Simulation summary

r²SCAN+U gives Co2O3 (cobalt(III) oxide) [C2/m] a calculated smallest valence-to-conduction band separation at the same k-point of 1.48 eV. r2SCAN predicts that AgBiO2 [R-3m] has a magnetic moment of 0.0 μB/atom. r2SCAN gives MnFeAl2 [I4/mmm] a mass density of 5.12 g/cm³, an E_hull (compound itself excluded from the hull) of -7 meV atom⁻¹, a cohesive energy of 4.06 eV/atom and a density of states at the Fermi energy of 0.48 per eV per atom. r²SCAN+U predicts that Na2Li3Mn3O8 [P2/m] has a mass density of 3.71 g/cm³ and an E_hull (compound itself excluded from the hull) of 96 meV atom⁻¹. When ThOSe (P4/nmm) is measured, the band gap is 1.65 eV (single crystal, single-crystal optical absorption). HSE06 predicts that ThOSe (thorium oxyselenide) [P4/nmm] has a calculated smallest valence-to-conduction band separation at the same k-point of 1.57 eV. DD-r²SCANH with spin-orbit coupling predicts that CsCdCl3 (cesium cadmium chloride) [P4/mmm] has a difference between the lowest direct and fundamental band gaps (E_dir − E_g) in DD-r2SCANH of 0.27 eV. HSE06 gives Ba2InHO3 [Immm] a calculated E_gap of 4.2 eV. HSE06 gives Na2SnSe2 [P-3m1] an E_f of -0.8 eV/atom. r2SCAN gives Y2FeIr3 [P6_3/mmc] a maximum atomic magnetic moment μ_max of 3.10 μB, a J_s of 0.00 T, an absolute spin polarisation at the Fermi level of 0.0 % and a ferromagnetic stabilization energy relative to the lowest competing magnetic order of -56 meV per magnetic atom. r2SCAN gives Rb2KAgF6 [P2_1/c] a calculated E_gap of 1.6 eV. r2SCAN predicts that NaPt2B2 [Fddd] has an E_f of -0.3 eV/atom. r²SCAN+U predicts that Na2CuMnO4 [C2/m] has an average volume per atom of 10 Å³ per atom. HSE06 predicts that ReCN [P63mc] has a calculated E_gap of 1.1 eV. r2SCAN predicts that Lu2(O2)3 [P6_3/mmc] has a calculated E_gap of 3.0 eV. r2SCAN gives Co7Pt [Fmm2] an E_f of 0.0 eV/atom. r2SCAN predicts that LiZn4As3 [R-3m] has a calculated smallest valence-to-conduction band separation at the same k-point of 0.61 eV.